Formula & Symmetry & Theory & Remark & Theoretical energy band gap [eV] & expt. \\
\hline
AgCuHgGeTe4 & I-4 & r2SCAN+rVV10 & - & 0.00 & - \\
TlCuPu2S4 & Cmcm & DFT-HSE06 & - & 1.55 & - \\
AuGaTe4 & C2/m & DFT-HSE06 & - & 0.00 & - \\
Pd5AlP & P4/mmm & DFT-HSE06 & - & 0.00 & - \\
C6H12BNO6 & C2221 & DFT-HSE06 & - & 6.65 & - \\
GaCrF5 & C2/c & DFT-HSE06 & - & 3.64 & - \\
C2H5CdN3O5S & P-1 & DFT-HSE06 & - & 6.40 & - \\
NaTa(AsO4)2 & C2/m & DFT-HSE06 & - & 3.99 & - \\
Ba3MnN4 & Pbca & DFT-HSE06 & - & 1.06 & - \\
Ca2YGaTe5 & Cmc21 & DFT-HSE06 & - & 1.39 & - \\
ScRh3O6 & Cmmm & DFT-HSE06 & - & 0.00 & - \\
YAg2O4 & C2/c & DFT-HSE06 & - & 1.62 & - \\
AuAlAt4 & I-4 & DFT-HSE06 & - & 2.28 & - \\
ZnAs2 & P43212 & DFT-HSE06 & - & 1.73 & ZnAs2 (monoclinic, P21/c): band gap = 1.05 eV (exciton optical spectroscopy) \\
tungsten sulfide selenide & P-3m1 & DFT-HSE06 & - & 1.39 & WSeS (P3m1): optical gap = 1.84 eV (film, 1 layer, photoluminescence band centre) \\
Tl2WOF5 & I4mm & DFT-HSE06 & - & 2.83 & - \\
SrThNb2O8 & I-4 & DFT-HSE06 & - & 5.61 & - \\
MgScAlO4 & Imma & DFT-r2SCAN & - & 4.33 & - \\
CrMn2As3 & P2/m & DFT-r2SCAN & - & 0.00 & - \\
Fr2MnV2O6Br2 & Cmm2 & r2SCAN+U & - & 2.29 & - \\
barium rhenium hydride & P63/mmc & DFT-HSE06 & - & 5.03 & - \\
Nd2GdAuO6 & P-1 & DFT-HSE06 & 4f levels left out & 3.44 & - \\
YbV4O8 & P21/c & DFT-HSE06 & - & 1.43 & - \\
Ca4PtO6 & R-3c & DFT-HSE06 & - & 4.20 & - \\